Calculated properties

* D022 vanadium trialuminide, uniaxial [110] strain of -1.6%: MACE-MPA-0 (machine-learned potential) mean atomic volume 14.0 Å³/atom
* RuCuNb2 [P4/mmm, tetragonal]: r²SCAN+SOC DOS within ~0.2 eV of EF 0.744 states/eV per atom, mean Fermi speed 3.204 10⁵ m/s
* ruthenium diselenide [Pa-3, cubic], pressurized to 3 GPa: PBEsol isotropic Poisson ratio (VRH) 0.248, speed of sound (longitudinal, polycrystalline) 6.137 km s⁻¹, shear sound speed (polycrystalline) 3.552 km s⁻¹, Debye temperature derived from elastic moduli 456.6 K
* omega-phase titanium, uniaxial [1-100] strain of +1%: GFN1-xTB (tight binding) E_strain 1.177 meV atom⁻¹, longitudinal stress in uniaxial tension (+) or compression (−) 1.513 GPa
* Sc2GaN3 [Immm, orthorhombic]: rev-vdW-DF2 theoretical bandgap 0.86 eV
* HgZn2S2Te [P3m1, trigonal]: PET-OMAD-S (machine-learned potential) mean atomic volume 24.1 Å³/atom
* B1 calcium sulfide, under biaxial strain of -0.8% in the (111) plane: PBE+D3 mean atomic volume 22.5 Å³/atom; vs observed: unstrained CaS (Fm-3m): volume = 23.03 Å³/atom (diffraction)
* Cr3Si-type Ti3Pt: PBEsol DOS within ~0.2 eV of EF 1.175 states/eV per atom, Hill-averaged shear modulus GH 63.03 GPa, aggregate Young's modulus Y (VRH) 168.6 GPa, second-order elastic constant C11 277.1 GPa, second-order elastic constant C12 120.3 GPa, second-order elastic constant C44 54.46 GPa
* CdHgSeTe [P3m1, trigonal]: PET-OMAD-S (machine-learned potential) bulk modulus 44 GPa
* zinc-blende GaAs [F-43m]: PBEsol hole effective mass (harmonic mean over directions) 0.065 mₑ, Hill-averaged shear modulus GH 43.02 GPa, aggregate Young's modulus Y (VRH) 106.9 GPa, second-order elastic constant C11 108.9 GPa, second-order elastic constant C12 49.08 GPa, second-order elastic constant C44 54.90 GPa; vs observed: hole mass = 0.47 m_e, shear modulus = 46.6 GPa, Young's modulus = 116 GPa, C11 = 119.1 GPa, C12 = 53.8 GPa (zinc blende, 300 K), C44 = 59.4 GPa (zinc blende)
* hcp Cd [P63/mmc]: PBEsol (remark: without LO-TO splitting) ω_max(Γ) 115 1/cm
* Ga2PBi [I-42d, tetragonal]: PET-OMAD-S (machine-learned potential) Hill-averaged shear modulus GH 29.46 GPa, aggregate Young's modulus Y (VRH) 74.99 GPa, second-order elastic constant C11 82.93 GPa, second-order elastic constant C12 39.37 GPa, second-order elastic constant C13 42.78 GPa, second-order elastic constant C33 78.89 GPa